Computed values

Calculations on AlInCu2O4 in P2/m, monoclinic (under uniaxial strain of -0.75% in the [010] direction) with PBEsol yield a lattice constant a of 5.420 Å, a lattice constant b of 3.037 Å, a lattice constant c of 5.977 Å, a density of 5.906 g/cm³, a mean distance to the nearest neighbour of 1.884 Å and a shortest distance from Al to its first shell of neighbours of 1.903 Å.

Calculations on Sn3SiO8 in Pmmm (-2% biaxial strain in the (010) plane) with PBE yield a lattice constant a of 3.054 Å, a lattice constant b of 6.640 Å, a lattice constant c of 6.569 Å, a density of 6.383 g/cm³, a mean distance to the nearest neighbour of 1.953 Å and a shortest distance from Si to its first shell of neighbours of 1.872 Å.

With PBE, we obtain for Ga3Zr in I4/mmm, tetragonal a lattice constant a of 3.917 Å, a lattice constant c of 9.182 Å, a density of 7.080 g/cm³ and a mean distance to the nearest neighbour of 2.770 Å. Measurements on Ga3Zr (I4/mmm) find a = 3.971, c = 8.729 Å (diffraction).

Calculations on TaHfC2 in P4/mmm, tetragonal with PBEsol yield a lattice constant a of 3.196 Å, a lattice constant c of 4.509 Å, a density of 13.83 g/cm³ and a mean distance to the nearest neighbour of 2.255 Å. When Ta0.5Hf0.5C (alloy, rock salt, Fm-3m) is measured, the density is 13.6 g/cm³ (X-ray diffraction).

With PBE, we obtain for Fe2O3 in R-3c (+2% uniaxial strain along [11-20]) a lattice constant a of 4.767 Å, a lattice constant c of 13.26 Å, a density of 6.006 g/cm³, a mean distance to the nearest neighbour of 1.894 Å, a shortest distance from O to its first shell of neighbours of 1.890 Å and a longest distance from O to its first shell of neighbours of 1.972 Å. In the lab, unstrained Fe2O3 (hematite, R-3c) shows a = 5.04, c = 13.76 Å and a density of 5.12 g/cm³.

With PBE, we obtain for GaLuO3 in P6_3/mmc, hexagonal a lattice constant a of 3.481 Å, a lattice constant c of 11.80 Å, a density of 7.849 g/cm³ and a mean distance to the nearest neighbour of 2.011 Å. In the lab, GaLuO3 (phase not stated) shows a density of 8.8 g/cm³.

Calculations on h-boron nitride in P6_3/mmc, hexagonal ((0001)-plane biaxial strain: -2%) with rev-vdW-DF2 yield a lattice constant a of 2.460 Å, a lattice constant c of 6.524 Å, a density of 2.411 g/cm³, a mean distance to the nearest neighbour of 1.420 Å, a shortest distance from N to its first shell of neighbours of 1.420 Å and a longest distance from N to its first shell of neighbours of 1.420 Å. Experiment gives unstrained BN (h-BN, P63/mmc) a density of 2.27 g/cm³. Experiment gives unstrained BN (hexagonal layered (h-BN), P63/mmc) a = 2.504, c = 6.658 Å (powder, 300 K, x-ray diffraction).

Calculations on AlScBi2O6 in P4/mmm, tetragonal (under 8 GPa pressure) with r²SCAN yield a lattice constant a of 3.881 Å, a lattice constant c of 7.623 Å, a density of 8.475 g/cm³, a mean distance to the nearest neighbour of 2.039 Å, a shortest distance from Bi to its first shell of neighbours of 2.674 Å and a longest distance from Bi to its first shell of neighbours of 2.766 Å.